Calculated properties

* NdVO4 in #141: revPBE+D3 volume per atom 14.6 Å^3/atom [expt.: volume = 14.39 Å³/atom (diffraction)]
* α-Cd3P2 in P42/nmc: SCAN enthalpy of formation -0.11 eV per atom [expt.: formation enthalpy = -27.4 kcal/mol (298 K)]
* C14 Laves phase TiCr2: rVV10 net magnetization 0.00 μ_B/atom
* layered perovskite Sr2RuO4 in #139: LDA second-order elastic constant C33 288 GPa, second-order elastic constant C44 67.3 GPa, second-order elastic constant C66 63.4 GPa [expt.: C33 = 257.2 GPa (tetragonal layered perovskite, single crystal, 4 K, resonant ultrasound spectroscopy), C44 = 69.5 GPa (tetragonal layered perovskite, single crystal, 4 K, resonant ultrasound spectroscopy), C66 = 61.2 GPa (300 K, resonant ultrasound spectroscopy)]
* almandine (Fe3Al2Si3O12): B3LYP shear modulus of a randomly oriented polycrystal 87.9 GPa, E_iso 224 GPa, isotropic transverse contraction ratio 0.274, second-order elastic constant C11 288 GPa, second-order elastic constant C12 104 GPa, second-order elastic constant C13 104 GPa [expt.: shear modulus = 95.2 GPa (almandine garnet), Young's modulus = 241.8 GPa (almandine), Poisson's ratio = 0.27 (almandine), C11 = 304.8 GPa (almandine garnet, single crystal, 293 K, natural garnet), C12 = 112.3 GPa (almandine garnet, single crystal, 293 K, natural garnet)]
* SeO2 in #135: RPBE volume per atom 20.3 Å^3/atom [expt.: volume = 14.58 Å³/atom (139 K, diffraction)]
* Sr4V2O4(Se2O5)(SeO3)4 in #43: r²SCAN unit cell dimension a 12.154 angstrom, c-axis lattice parameter 12.891 angstrom [expt.: a = 12.158, b = 25.161, c = 12.859 Å (296 K, diffraction, on the paper's own axes)]
* SnGeS3 in #14, structure from r2SCAN with the rVV10 vdW correction: GLLB-SC calculated E_g 2.21 eV [expt.: band gap = 2.23 eV]